Task: estimate the PBE+D3 result for the (100) surface of Mg3H2Cl4 (I4/mmm) (14.6 Å film).
Answer: electron affinity 3.49 eV

Q: What does DFT (LDA) give for a free-standing 2D crystal of Bi2MnTe4 (R-3m, #166) (2L)?
A: The electron affinity is 4.24 eV.

Task: estimate the DFT-r2SCAN result for a sheet of GaS (R-3m) (2 layers).
Answer: electron affinity 3.67 eV

Q: What does DFT (LDA) give for the (001) surface of rock-salt AgCl (Fm-3m) (16.8 Å film)?
A: The electron affinity is 5.26 eV.
In the lab, AgCl (Fm-3m) shows an electron affinity of 3 eV.

Q: What does DFT-HSE06 give for SnTiS4(110) surface (Imma, #74) (t_film = 10.0 Å)?
A: The electron affinity is 5.07 eV.

Q: What does DFT-PBE give for CuAgBr2(11-20) surface (R3m, #160) (t_film = 4.2 Å)?
A: The electron affinity is 3.71 eV.

Task: estimate the DFT-r2SCAN result for SnGeS2(010) surface (Cm, #8) (t_film = 7.7 Å).
Answer: electron affinity 3.80 eV

Task: estimate the DFT (LDA) result for the (11-20) surface of Ge5Si (P3m1) (4.0 Å film, hydrogen-capped).
Answer: electron affinity 3.21 eV

Q: What does r²SCAN+rVV10 give for a sheet of CdCl2-type CoCl2 (R-3m) (1 layer)?
A: The electron affinity is 5.39 eV.

Q: What does r²SCAN+D3(BJ) give for a free-standing 2D crystal of GaInSeTe (R3m, #160) (layer count 1) (remark: doubtful)?
A: The electron affinity is 3.97 eV.

Q: What does PBE+D3 give for a free-standing 2D crystal of Sb2Se3 (Pnma, #62) (layer count 1)?
A: The electron affinity is 4.44 eV.
Measurements on Sb2Se3 (Pnma) find an electron affinity of 4.15 eV.

Q: What does PBE0@PBE give for rock salt SrSe(110) surface (t_film = 6.6 Å)?
A: The electron affinity is 2.07 eV.
As measured, SrSe (Fm-3m) has an electron affinity of 1.77 eV (temperature dependence of conductivity and thermionic emission).

Task: estimate the HSE06@PBE result for SnGeO4(010) surface (Cmmm, #65) (t_film = 6.6 Å).
Answer: electron affinity 6.19 eV

Task: estimate the r²SCAN+rVV10 result for diamond cubic Sn(110) surface (H-passivated thin film, t = 7.0 Å).
Answer: electron affinity 3.89 eV

Task: estimate the HSE06@PBE result for SnNaP(11-20) surface (P63mc, #186) (t_film = 7.7 Å).
Answer: electron affinity 2.36 eV

Q: What does WC give for wurtzite HgS(10-10) surface (P63mc, #186) (t_film = 7.2 Å)?
A: The electron affinity is 4.53 eV.